| Compound | Space group | measured | Method | Bulk modulus B_0 [GPa] |
|---|---|---|---|---|
| Cd2SnSiP4 | I-4, #82 | - | r2SCAN+rVV10 | 76 |
| Y4Ni2InB6 | R-3m | - | r2SCAN | 112 |
| Ca2Mn3O8 | C2/m | bulk modulus 136.8 GPa (monoclinic layered, 290 K, high-pressure neutron powder diffraction) | r2SCAN+U | 144 |
| Nb6Mo5Ru | Immm, #71 | - | r2SCAN | 229 |
| Sn2BiTe | R-3m | - | r2SCAN+rVV10 | 51 |
| RbCu5S3 | Pmma, #51 | - | r2SCAN | 42 |
| Pd4BiAs3 | Imm2, #44 | - | r2SCAN+rVV10 | 129 |
| CdRh2O4 | Fd-3m, #227 | - | r2SCAN | 189 |
| Cs6SiS4 | P6_3mc, #186 | - | PBEsol | 10 |
| AcSb | Fm-3m | - | r2SCAN+rVV10 | 54 |
| ScCu6Si2 | P4/mmm, #123 | - | r2SCAN | 140 |
| Hf2TiO6 | C2/c, #15 | - | r2SCAN | 111 |
| BaPrBi | I4/mmm, #139 | - | r2SCAN | 32 |
| BaSe2S | P-42_1m, #113 | - | r2SCAN | 33 |
| Co2AlB2 | Cmmm, #65 | - | r2SCAN | 229 |
| Gd2W2O9 | P2_1/c, #14 | - | r2SCAN | 132 |
| InSn2S4 | C2/m, #12 | - | r2SCAN+rVV10 | 36 |
| TiIn | P4/mmm, #123 | - | r2SCAN | 94 |
| SrCo2(AsO4)2 | P-3, #147 | - | r2SCAN+U | 80 |
| low-temperature tetragonal (LTT) Nd2NiO4 | - | - | r2SCAN | 148 |
| Ti2V3C4 | C2/m, #12 | - | r2SCAN | 235 |
| NbTe5 | Cmcm, #63 | - | r2SCAN+D4 | 21 |
| L21 Co2FeGe | - | - | r2SCAN | 212 |
| Ta4Mo | I4/m, #87 | - | r2SCAN | 213 |
| Pb3GeO5 | P2_1, #4 | - | PBEsol | 29 |
| LaPd6Sn4 | P-6m2, #187 | - | r2SCAN | 124 |
| Li2ZnMnF6 | R-3 | - | r2SCAN | 80 |
| Sc3AsTe2 | R-3m, #166 | - | r2SCAN+rVV10 | 78 |
| 9R-barium metasilicate | - | - | r2SCAN | 149 |
| LiNb3O8 | P21/c | - | r2SCAN | 106 |
| NaInSe2 | I-42d, #122 | - | r2SCAN+rVV10 | 25 |
| MgHgCd2Se4 | I-42m | - | r2SCAN+rVV10 | 53 |